Calculated properties

Formula	Symmetry	Functional	Remark	Result	lab value
Bi8Se3S	P3m1	PBE	-	formation energy per atom -0.15 eV per atom	-
BaSe<sub>2</sub>	I4/mmm, no. 139	PBE	-	lowest optical-branch frequency at the BZ center (negative for an imaginary mode) 66.86 1/cm	-
tetragonal ZrAl<sub>3</sub>	-	PBE	doubtful: it includes the strain energy of another functional's geometry	formation energy per atom -0.49 eV per atom	formation enthalpy = -196 kJ/mol, or -0.5079 eV/atom (Knudsen effusion)
L21 Ni<sub>2</sub>MnSn	-	MACE-MPA-0 (machine-learned potential)	-	formation energy per atom -0.19 eV per atom	formation enthalpy = -118.8 kJ/mol (298 K, direct reaction calorimetry)